compound, space group, functional, result, lab value
YAl2, Fd-3m, revPBE+D3, isotropic shear modulus 71.9 GPa; isotropic Young's modulus 170 GPa; isotropic Poisson's ratio 0.179; elastic constant C11 196 GPa; elastic constant C12 34.3 GPa; elastic constant C13 34.3 GPa, C11 = 171 GPa
hexagonal ReB2, P63/mmc, r2SCAN, volume 9.1 Å³/atom, volume = 9.08 Å³/atom (diffraction)